DFT results

r²SCAN-L run on LaCuGe in P63/mmc (remark: doubtful: it includes the strain energy of another functional's geometry) finished: enthalpy of formation = -0.72 eV per atom
LDA run on C4H2N2S4 in P21/c, monoclinic, 4.5 GPa finished: density of states within about 0.4 eV of the Fermi energy = 0.218 states/eV per atom
PBEsol run on Ta3PtS4Te4 in R3m, rhombohedral finished: density of states within about 0.4 eV of the Fermi energy = 0.593 states/eV per atom
PET-MAD-S 1.6 (machine-learned potential) run on BaSeCl in Immm, orthorhombic (remark: without LO-TO splitting) finished: ω_max(Γ) = 276 cm-1
PBEsol run on Au7Al3 in C2/m, monoclinic finished: density of states within about 0.2 eV of the Fermi energy = 0.251 states/eV per atom
HSE06+D3(BJ) run on ordered GeS0.8Se1.2 in C2/m, monoclinic finished: computed band gap = 0.62 eV
PBEsol+SOC run on UPdCu4 in F-43m finished: computed band gap = 0.00 eV
PBEsol run on BaCu2InSe3S in Cm, monoclinic, uniaxial strain ε = -3% along [010] finished: V/N = 23.6 Å³/atom
PBEsol+DMFT run on Ta5Cr3 in P4/mmm, tetragonal finished: computed band gap = 0.00 eV
HSE12s run on C3H7NO2S in P212121, orthorhombic finished: computed band gap = 6.25 eV; vs experimental value: optical gap 4.68 eV (powder, UV transmission in KBr pellet)
LDA run on Mn3FeAl4 in P4/mmm, tetragonal finished: density of states within about 0.2 eV of the Fermi energy = 0.817 states/eV per atom, spin polarisation in the vicinity of the Fermi level = -61.38 %, maximum site-projected spin moment = 1.808 μB, MAE per atom (> 0 for easy axis) = 0.112 meV/atom, magneto-crystalline anisotropy energy (MAE) per volume (positive values favour an easy axis) = 1.514 MJ/m³, M_orb for the most magnetic atomic species = 0.065 μB
r²SCAN+rVV10 run on Zr3Si5C6Ge2 in P3m1 finished: V/N = 14.2 Å³/atom
BLYP run on NaInHfF6 in P312, trigonal, ε_biax = +3% in the (10-10) plane finished: hole conductivity effective mass (directional harmonic mean) = 1.652 m_e, energy difference ΔE with respect to the unstrained lattice = 3.020 meV/atom, average in-plane stress (tensile positive) = 0.762 GPa
HSE12s run on Ir2Ga5 in C2/c, monoclinic finished: computed band gap = 0.00 eV
r2SCAN run on VNb5Sn2 in P-4m2, tetragonal finished: V/N = 18.1 Å³/atom
r2SCAN run on In3Na2TiO6 in C2/m (remark: doubtful: the gap is so narrow that the bands may be crossed or inverted) finished: computed band gap = 0.03 eV
MACE-MPA-0 (machine-learned potential) run on TiNi6As in P4/mmm, tetragonal finished: lowest zone-center optical phonon frequency (negative if imaginary) = 112.4 cm-1
PBEsol run on ZnSc2O in R-3m finished: V/N = 14.9 Å³/atom
PBE0 run on ordered Hg0.2Mg0.8Se0.4Te0.6 in R3m, rhombohedral finished: computed band gap = 2.22 eV
LDA run on P in R-3m, started as C2/m finished: density of states within about 0.2 eV of the Fermi energy = 0.147 states/eV per atom
PBEsol run on MnPtTe in R3m, -0.5% uniaxial strain along [1-100] finished: density of states within about 0.4 eV of the Fermi energy = 0.323 states/eV per atom, maximum site-projected spin moment = 4.039 μB, energy difference ΔE with respect to the unstrained lattice = 0.062 meV/atom, applied uniaxial stress (σ > 0 for tension) = -0.212 GPa
PBEsol run on Cd6S2SeTe3 in Cm, monoclinic, ε_biax = +1% in the (001) plane finished: V/N = 30.1 Å³/atom
PBEsol run on ordered Rb0.5K0.5CO in Cmcm, orthorhombic, [010] axis strained by +3%, remaining dimensions unchanged finished: CBM effective mass = 0.65 m_e
PBEsol run on Ba3MgTa2O9 in P-3m1, trigonal, 6 GPa finished: CBM effective mass = 0.65 m_e
BLYP+SOC run on RuCu2 in P-3m1, on the lattice of NiCu2 finished: density of states within about 0.2 eV of the Fermi energy = 0.734 states/eV per atom
AM05 run on FePt4Zn in P4/mmm, tetragonal, ε_biax = -4.5% in the (001) plane finished: density of states within about 0.2 eV of the Fermi energy = 0.616 states/eV per atom, spin polarisation in the vicinity of the Fermi level = -13.33 %, maximum site-projected spin moment = 2.830 μB
DD-r²SCANH run on ordered TiSi0.5Ge0.5O4 in Pmma, orthorhombic, same cell size and shape as Sn2SiGeO8 finished: computed lowest direct bandgap = 2.918 eV
PBEsol run on VNb2TaSi4 in Pmmm, orthorhombic, 12 GPa finished: V/N = 13.9 Å³/atom
SevenNet-l3i5 (machine-learned potential) run on CaZrPb2O6 in F-43m, cubic (remark: without LO-TO splitting) finished: ω_max(Γ) = 796 cm-1
optB88-vdW run on Au3AgIn3Sb2 in I-4m2, tetragonal finished: computed band gap = 0.00 eV
HSE06 run on CrIr7 in Fm-3m, cubic, ε_biax = -1.5% in the (111) plane finished: V/N = 13.6 Å³/atom
DD-r²SCANH+SOC run on C8H4Br2O2 in C2/c, monoclinic finished: computed band gap = 6.16 eV